r²SCAN predicts that CaBe2Ge2-type LaIr2Si2 has a B_0 of 176 GPa.

r2SCAN+rVV10 gives tetragonal Rb2Ag3InTe4 (space group P42/mcm) a B_0 of 26 GPa.

r²SCAN gives Ta2VRe (space group P4/mmm) a B_0 of 225 GPa.

r2SCAN+rVV10 predicts that tetragonal ThTiF8 (space group P4/nbm) has a B_0 of 59 GPa.

r²SCAN predicts that trigonal Li7PbBi (space group P3m1) (spin polarization neglected) has a B_0 of 26 GPa.

r2SCAN+rVV10 predicts that orthorhombic RbAgO2 (space group Cmcm) has a B_0 of 34 GPa.

GGA-PBE gives rhombohedral Cr3CN2 (space group R-3m) a B_0 of 348 GPa.

As measured, Bi2O3 (P-421c) has a bulk modulus of 38 GPa (powder, synchrotron X-ray diffraction in a diamond anvil cell). r2SCAN+rVV10 gives Bi2O3 (space group P-421c) a B_0 of 42 GPa.

r2SCAN+rVV10 gives monoclinic RuPSe (space group P21/c) a B_0 of 169 GPa.

r2SCAN+rVV10 gives hexagonal KPo (space group P63/mmc) a B_0 of 17 GPa.

Measurements on AgInSe2 (chalcopyrite, I-42d) find a bulk modulus of 42 GPa. r2SCAN+rVV10 gives orthorhombic AgInSe2 a B_0 of 53 GPa.

r²SCAN gives orthorhombic LuIr2Ga (space group Cmcm) a B_0 of 165 GPa.

r2SCAN+rVV10 predicts that rhombohedral Ti2Fe3Sb2 (space group R3m) has a B_0 of 146 GPa.

r²SCAN predicts that trigonal Rh2CuBe3 (space group P-3m1) has a B_0 of 204 GPa.

r²SCAN gives hexagonal YMgSn (space group P63/mmc) a B_0 of 58 GPa.

r²SCAN predicts that tetragonal FeCo2Be (space group P4/mmm) has a B_0 of 187 GPa.

r2SCAN+U gives Co2O3 (space group Fddd) a B_0 of 193 GPa.

r²SCAN predicts that tetragonal GdLuAl2 (space group P4/mmm) has a B_0 of 67 GPa.

r2SCAN+U gives triclinic LaFe4Al3O12 (space group P1) a B_0 of 217 GPa.

r²SCAN gives cubic CsNaGeF6 (space group F-43m) a B_0 of 30 GPa.

r²SCAN gives ScFeCo5P4 (space group Amm2) a B_0 of 216 GPa.

r2SCAN+U gives NiMnAl2O6 (space group R-3) a B_0 of 226 GPa.

r²SCAN predicts that tetragonal Re2Ni3Ir4 (space group P4/mmm) has a B_0 of 328 GPa.

GGA-PBE gives hexagonal IrPb (space group P63/mmc) a B_0 of 126 GPa.

r²SCAN predicts that tetragonal NaLi2Mg2H7 (space group I4/mmm) has a B_0 of 38 GPa.

r²SCAN predicts that triclinic Li3Ge2Si4N9 (space group P1) has a B_0 of 157 GPa.

r²SCAN predicts that Sr2CaWO6 (space group P21/c) has a B_0 of 128 GPa.

Experiment gives WP2 (Cmc21) a bulk modulus of 234 GPa (equation-of-state fit to compression data). r²SCAN predicts that orthorhombic WP2 (space group Cmc21) has a B_0 of 198 GPa.

r²SCAN predicts that LuFe3B2 (space group P6/mmm) (no spin) has a B_0 of 233 GPa.

r²SCAN gives orthorhombic ScW2Re3B4 (space group Pmmm) a B_0 of 318 GPa.

r²SCAN gives tetragonal AgAu (space group I41/amd) a B_0 of 126 GPa.

r²SCAN predicts that monoclinic Lu2CuPS2 (space group C2/m) has a B_0 of 78 GPa.